Calculated properties

With DFT-PBEsol, we obtain for La₂Au₄CdGe (space group R3̄m) a lattice constant a of 4.785 Å, a lattice constant c of 26.79 Å, a density of 11.73 g/cm³, a mean distance to the nearest neighbour of 2.929 Å, a shortest distance from Au to its first shell of neighbours of 2.874 Å and a longest distance from Au to its first shell of neighbours of 3.567 Å.
With DFT-r2SCAN, we obtain for yttrium orthoniobate (space group P2₁) (-3% (001) biaxial strain) a lattice constant a of 5.038 Å, a lattice constant b of 5.038 Å, a lattice constant c of 5.502 Å, a density of 5.878 g/cm³, a mean distance to the nearest neighbour of 2.011 Å and a longest distance from O to its first shell of neighbours of 2.423 Å. Experimentally, unstrained YNbO4 (β-fergusonite, C2/c) has a density of 5.57 g/cm³ (calculated from cell).
Calculations on RuNiGeSi (space group P4mm) with SevenNet-0 (machine-learned potential) yield a lowest optical phonon at the zone centre (negative if imaginary) of -65.28 cm⁻¹.
With Stillinger-Weber (force field), we obtain for 8H-ZnS (space group P63mc) (at 6 GPa) a volume of 18.8 Å³/atom. In the lab, ZnS (8-layer polytype, P63mc) at ambient pressure shows a volume of 19.71 Å³/atom (diffraction).
Calculations on Fe₆PtGe (space group P4/mmm) (ε_[001] = -0.8%, uniaxial) with DFT-PBE yield a magnetic moment of 1.82 μB/atom.
With HSE06@PBE, we obtain for ordered W₀.₂₅Mo₀.₇₅S₂ (space group Pmm2) (+3% biaxial strain in (010), no Poisson relaxation) a calculated band gap of 0.92 eV.
With DFT-PBE, we obtain for CuCoAl₂ (space group P4/mmm) (at the lattice parameters of TiCoAl₂) (remark: doubtful) a magnetic moment of 0.06 μB/atom.
With DFT-r2SCAN, we obtain for L12 AgAu3 (space group Pm-3m) (+1% biaxial strain in the (001) plane) a volume of 17.5 Å³/atom.
Calculations on GeSi₅ (space group Imm2) (4 GPa) with DFT-PBEsol yield a lowest optical phonon at the zone centre (negative if imaginary) of 105.5 cm⁻¹.
Calculations on IrRhCo₈ (space group P3m1) (-1.5% (0001) biaxial strain) with DFT-PBE yield a density of states within about 0.2 eV of the Fermi level of 1.060 states/eV per atom, a spin polarisation near the Fermi level of -34.10 %, a largest spin moment on one atom of 1.762 μB, an energy relative to the unstrained cell of 8.849 meV/atom and a mean in-plane stress, positive in tension of -8.010 GPa.
With DFT-PBE, we obtain for KInBrI (space group R3m) (1.5 GPa) a lattice constant a of 4.744 Å, a lattice constant c of 23.38 Å, a density of 3.943 g/cm³ and a mean distance to the nearest neighbour of 3.306 Å.
Calculations on Heusler TiFe2Sn (space group Fm-3m) (-2.4% biaxial strain in the (001) plane, other dimensions held) with DFT-PBEsol yield a density of states within about 0.2 eV of the Fermi level of 0.232 states/eV per atom, a mean Fermi velocity of 1.638 10⁵ m/s, an energy relative to the unstrained cell of 26.74 meV/atom and a mean in-plane stress, positive in tension of -13.32 GPa.
Calculations on bromine(III) fluoride (space group Cmc2₁) with DFT-r2SCAN yield an electron effective mass of 1.44 m_e.
With HSE06@PBE, we obtain for cubic lead hafnium oxide a calculated band gap of 3.52 eV. In experiments on PbHfO3 (perovskite, Pbam), the band gap is 3.4 eV (optical measurement).
With PET-MAD-S 1.6 (machine-learned potential), we obtain for YInN₂ (space group R3̄m) an elastic constant C44 of 67.44 GPa, a Poisson's ratio (Hill average) of 0.301, a longitudinal speed of sound in a polycrystal of 6.465 km/s, a transverse speed of sound in a polycrystal of 3.448 km/s and an elastic Debye temperature of 481.6 K.
Calculations on CsCl-type CoFe (6 GPa) with DFT-PBEsol yield a magnetic moment of 2.21 μB/atom. As measured, CoFe (CsCl type (B2), Pm-3m) at ambient pressure has a saturation moment per atom of 2.35 μB (atomically ordered).
With HSE06@PBE, we obtain for alpha-LiGaO2 (space group R-3m) a calculated smallest direct gap of 5.900 eV. As measured, LiGaO2 (Pna21) has a band gap of 5.2 eV.
Calculations on ordered Zr₀.₅Ti₀.₅O₂ (space group Cmmm) (-1.6% (100) biaxial strain) with DFT-PBE yield a volume of 11.6 Å³/atom.
With DFT-PBE, we obtain for CaCdGeP₂ (space group P6₃mc) (ε_[112̄0] = +2%, uniaxial) a volume of 24.4 Å³/atom.
Calculations on Au₂BiSbSe₄ (space group Cc) (at the lattice parameters of Au₂BiSbS₄) with DFT-PBE yield an electron effective mass of 0.57 m_e.
Calculations on caesium hexafluoroantimonate (space group R3̄) with DFT-r2SCAN yield a calculated band gap of 6.59 eV.
With DFT-PBE, we obtain for TiAl₂ (space group Cmmm) (ε_[010] = +2%, uniaxial) (remark: without LO-TO splitting) a highest zone-center phonon of 346 cm-1.
With PET-OMat-S (machine-learned potential), we obtain for Fe5Co3Ni2 (space group P4/mmm) a shear modulus (Hill average) of 63.45 GPa, a Young's modulus (Hill average) of 168.3 GPa, an elastic constant C11 of 200.6 GPa, an elastic constant C12 of 132.2 GPa, an elastic constant C13 of 146.2 GPa and an elastic constant C33 of 201.3 GPa.
With DFT-PBE, we obtain for barium indium tantalate (space group P4/mmm) a calculated smallest direct gap of 2.022 eV.
With HSEsol, we obtain for Sn₄PbGeSe₆ (space group C2/m) (remark: doubtful: the step to a band edge, which was taken from another method's bands, may not hold here) a calculated band gap of 0.00 eV.
With SevenNet-l3i5 (machine-learned potential), we obtain for MnCu₇As₄ (space group Amm2) a lowest optical phonon at the zone centre (negative if imaginary) of 43.74 cm⁻¹.
Calculations on InLiO (space group P4/mmm) (+3% (110) biaxial strain) with DFT-PBEsol yield a calculated band gap of 0.00 eV.
With DFT-PBE, we obtain for antifluorite dirhodium phosphide a formation energy of -0.77 eV/atom.
Calculations on Li₂TaNbO₆ (space group R3̄) (+1% (0001) biaxial strain) with DFT-PBE yield a hole mass (harmonic mean over directions) of 1.892 m_e, an energy relative to the unstrained cell of 1.346 meV/atom and a mean in-plane stress, positive in tension of 2.367 GPa.
With GFN1-xTB (tight binding), we obtain for ordered Ge₀.₅Si₂.₅N₄ (space group Pm) (+1.6% (010) biaxial strain) a volume of 11.8 Å³/atom.
With PET-OMat-S (machine-learned potential), we obtain for CrMoN2 (space group P-3m1) (+2.4% biaxial strain in the (0001) plane) a volume of 9.5 Å³/atom.
Calculations on GaAl₂AsSb₂ (space group Imm2) with HSE06@PBE yield a calculated band gap of 1.16 eV.